DFT results

[MS1] tetragonal FeRu2Nb [P4/mmm, #123]: total magnetic moment per atom = 1.08 μB/atom
[BLYP] NiAs-type AlAs [P63/mmc]: atomic volume = 20.1 Å^3/atom [expt.: AlAs (F-43m): volume = 22.67 Å³/atom (diffraction)]
[r²SCAN+D3(BJ)] Sn2S3Se [P-1], -1.2% biaxial strain in the (001) plane: energy relative to the unstrained structure = 1.869 meV/atom, mean biaxial stress (tension positive) = -0.992 GPa
[r²SCAN] trigonal ZnMg5S4Te2 [P3m1, #156]: ΔEf = -1.27 eV atom⁻¹
[AM05] rhombohedral Sn4AgRu2 [R-3m, #166]: calculated bandgap energy = 0.00 eV
[GGA-PBEsol] Na2Li2TiS2O2 [C2/m]: atomic volume = 13.6 Å^3/atom
[LAK] Hf2CN [C2/m], at 1.5 GPa: density of states within about 0.2 eV of the Fermi energy = 0.205 states/eV per atom
[r²SCAN] orthorhombic InKSe [Cmcm, #63]: ΔEf = -0.98 eV atom⁻¹
[r²SCAN-L] tetragonal SnSc2YC [P4/mmm, #123]: density of states within about 0.2 eV of the Fermi energy = 0.506 states/eV per atom
[HSEsol] monoclinic Al2NiCo3 [Cm, #8], +1.6% biaxial strain parallel to (100): calculated bandgap energy = 0.00 eV
[PET-MAD-S 1.6 (machine-learned potential)] hexagonal SnZr2 [P63/mmc, #194]: elastic-constant Debye temperature TD = 311.5 K
[rVV10] Si2H7NS [Cc]: atomic volume = 12.2 Å^3/atom
[GGA-PBEsol] tetragonal In3AgSb3 [I4mm, #107], pressure: 3 GPa: unit cell dimension a = 3.213 Å, c lattice constant = 31.75 Å, calculated density = 8.285 g/cm³, average distance from each atom to its closest neighbor = 3.096 Å, minimum first-shell distance around Ag = 2.933 Å, maximum distance from Ag to its first-shell neighbors = 3.213 Å
[PET-OMAD-S (machine-learned potential)] tetragonal ZrScP2 [P4/mmm, #123]: single-crystal elastic constant C44 = 42.12 GPa, ν_VRH = 0.266, longitudinal sound velocity vl (polycrystalline) = 6.784 km s⁻¹, transverse elastic wave velocity in the polycrystal = 3.832 km s⁻¹, elastic-constant Debye temperature TD = 485.0 K
[EV93] tetragonal OCl2 [I41/amd, #141], pressure: 0.5 GPa (remark: doubtful): hole effective mass (harmonic mean over directions) = 4.494 mₑ
[PET-MAD-S 1.6 (machine-learned potential)] K2NaZnF6 [I4/m] (remark: doubtful): single-crystal elastic constant C44 = 19.35 GPa, ν_VRH = 0.288, longitudinal sound velocity vl (polycrystalline) = 4.912 km s⁻¹, transverse elastic wave velocity in the polycrystal = 2.679 km s⁻¹, elastic-constant Debye temperature TD = 369.8 K
[r²SCAN] monoclinic BeCd3S2Te2 [Pm, #6], +1.5% biaxial strain parallel to (001): calculated Eg (direct) = 0.850 eV
[r²SCAN] orthorhombic GaZn3Pt10Y2 [Amm2, #38]: calculated density = 15.69 g/cm³, average distance from each atom to its closest neighbor = 2.680 Å, unit cell dimension a = 5.801 Å, cell parameter along the b axis = 5.802 Å, c lattice constant = 15.06 Å, ⟨dNN⟩ (Zn site, 12-fold coordination) = 2.724 Å
[GGA-PBEsol] trigonal potassium hexafluorotechnetate(IV) [P-3m1, #164] (remark: doubtful: the average over energy may be far from the value at the Fermi level itself, and can even change the other way): density of states within about 0.2 eV of the Fermi energy = 1.725 states/eV per atom
[vdW-DF-cx] Al5PAs4 [R-3m], +3.6% uniaxial strain along [0001]: density of states within about 0.2 eV of the Fermi energy = 0.340 states/eV per atom
[GGA-PBEsol] tetragonal ordered ZnSe0.2Te0.8 [I-4, #82]: single-crystal elastic constant C13 = 42.46 GPa, single-crystal elastic constant C33 = 74.22 GPa, single-crystal elastic constant C44 = 33.64 GPa, ν_VRH = 0.297, longitudinal sound velocity vl (polycrystalline) = 3.902 km s⁻¹, transverse elastic wave velocity in the polycrystal = 2.096 km s⁻¹
[HSE06] trigonal ZnLiNaTe2 [P3m1, #156]: atomic volume = 26.5 Å^3/atom
[GGA-PBEsol] orthorhombic NiCoFe2B4 [Amm2, #38], (010) plane strained biaxially by +1%, remaining dimensions unchanged: density of states within about 0.2 eV of the Fermi energy = 0.394 states/eV per atom, spin polarization near EF = -9.66 %, maximum spin magnetic moment on a single atom = 0.722 μB, mean biaxial stress (tension positive) = 7.109 GPa
[PET-MAD-S 1.6 (machine-learned potential)] monoclinic KHSe [P21/m, #11] (remark: doubtful: it relaxed to a cell whose proportions differ from the given one's by over 8%): ΔEf = -0.82 eV atom⁻¹ [expt.: KHSe (R-3m): formation enthalpy = -35.9 kcal/mol (298 K)]